r²SCAN+D3(BJ) run on Bi6S4Se2Te3 (Cm) (remark: doubtful) finished: directionally averaged hole effective mass (harmonic mean) = 0.270 mₑ
PET-OMat-S (machine-learned potential) run on Mg3CdHf4Au6 (Pm) (remark: without LO-TO splitting) finished: maximum zone-center phonon frequency (no LO-TO splitting) = 282 cm-1
r2SCAN meta-GGA run on SrScS2 (R-3m) finished: bulk elastic modulus = 75 GPa
BEEF-vdW run on PbCa3S4 (Cmmm) finished: calculated minimum direct band gap = 2.735 eV
PET-MAD-S 1.6 (machine-learned potential) run on LuAl2 (P6/mmm) finished: E_f = -0.47 eV atom⁻¹
r²SCAN+rVV10 run on Nb2S3Te, sheet, uniaxial Δa/a0 = +0.8%, with a the shortest lattice vector (remark: doubtful) finished: work function Φ = 5.96 eV
PBEsol+SOC run on Fe3N2 (I4/mmm), alternating spin-up and spin-down (100) planes finished: net magnetic moment μ = 0.00 μB per atom
MACE-MPA-0 (machine-learned potential) run on ScAl2SiNO (R-3m) (remark: doubtful: it relaxed to a cell whose proportions differ from the given one's by over 8%) finished: bulk elastic modulus = 106 GPa
SevenNet-l3i5 (machine-learned potential) run on RuIr4Ni (Amm2) finished: E_f = 0.02 eV atom⁻¹
SevenNet-l3i5 (machine-learned potential) run on YSb2O4Cl (P4/mmm) finished: C44 = 17.58 GPa, Hill-averaged Poisson ratio = 0.292, aggregate compressional wave velocity VP = 4.706 km/s, vt (polycrystal) = 2.550 km/s, Debye temperature (elastic) = 336.2 K
PET-OMat-S (machine-learned potential) run on Li3Cu3P2S8 (P1) finished: atomic volume = 18.6 A^3/atom
PBEsol+DMFT run on BaNb3O8 (P21/m) finished: largest screened d-shell local moment in the paramagnetic phase = 0.448 μB, instantaneous d-shell moment (maximum over sites) = 1.443 μB
DFT (PBEsol) run on MgSc2HfO6 (R3) (remark: doubtful) finished: directionally averaged hole effective mass (harmonic mean) = 2.548 mₑ
HSE06+D3(BJ) run on TiSnPtSe6 (P3m1) (remark: doubtful: it includes the strain energy of another functional's geometry) finished: E_f = -0.69 eV atom⁻¹
r2SCAN meta-GGA run on InAl5As4P2 (P3m1) finished: calculated energy gap = 1.85 eV
r2SCAN meta-GGA run on Zr3Ti3Ga2 (P-6m2) finished: E_f = -0.29 eV atom⁻¹
rVV10 run on 1T-NbSe2 (P-3m1) finished: atomic volume = 22.6 A^3/atom; vs observed: NbSe2 (P-6m2): volume = 21.56 Å³/atom (diffraction)
optB86b-vdW run on Co4CuIn5 (P4/mmm) finished: DOS near EF (about ±0.2 eV) = 0.566 states/eV per atom, spin polarisation in the vicinity of the Fermi level = 19.32 %, maximum local spin moment = 0.529 μB
r2SCAN meta-GGA run on Fe5Ir (Cmmm), pressurized to 5 GPa finished: calculated energy gap = 0.00 eV
r2SCAN meta-GGA run on C14 TiCr2 (P63/mmc), at 6 GPa finished: atomic volume = 12.9 A^3/atom; vs observed: TiCr2 (P63/mmc) at ambient pressure: volume = 14.05 Å³/atom (diffraction)
r2SCAN meta-GGA run on Ba3Mn2FeO9 (P3m1), +1.5% (0001) biaxial strain, out-of-plane dimension fixed finished: net magnetic moment μ = 0.27 μB per atom
r2SCAN meta-GGA run on Ba2CdUO6 (Fm-3m) finished: atomic volume = 16.2 A^3/atom
DFT (PBEsol) run on Co3Pt4Cu (P4/mmm) finished: atomic volume = 13.0 A^3/atom
SevenNet-0 (machine-learned potential) run on Pt3CuAl3 (R3m) finished: atomic volume = 15.3 A^3/atom
OFR2 run on Ti3Ni (Pm-3n) finished: atomic volume = 14.6 A^3/atom
DFT (PBEsol) run on BaFe4O7 (P63/m), [1-100] axis strained by +2.25%, remaining dimensions unchanged (remark: not the ground state) finished: DOS near EF (about ±0.4 eV) = 0.705 states/eV per atom, spin polarisation in the vicinity of the Fermi level = -62.23 %, maximum local spin moment = 3.404 μB
DFT (PBEsol) run on coesite (SiO2) (C2/c), -0.8% uniaxial strain along [001] finished: directionally averaged hole effective mass (harmonic mean) = 3.430 mₑ, energy relative to the unstrained structure = 0.352 meV atom⁻¹, uniaxial stress (tension positive) = -0.916 GPa
HSE06 hybrid DFT run on Pb3HgSe4 (P4/mmm) finished: calculated energy gap = 0.00 eV
DFT (PBEsol) run on CdAl2O4 (Imma), +3% (001) biaxial strain finished: effective mass of electrons = 0.28 mₑ
r²SCAN+rVV10 run on TaNbZr2Se6Te2 (P3m1) finished: E_f = -1.11 eV atom⁻¹
r²SCAN+rVV10 run on Y2Pt4In3 (P-3m1) (remark: doubtful: it includes the strain energy of another functional's geometry) finished: E_f = -0.87 eV atom⁻¹
HISS run on Cs2Rb2Mg4Sb3As (I4mm), fixed Cs2K2Mg4Sb3As cell finished: Debye temperature (elastic) = 191.2 K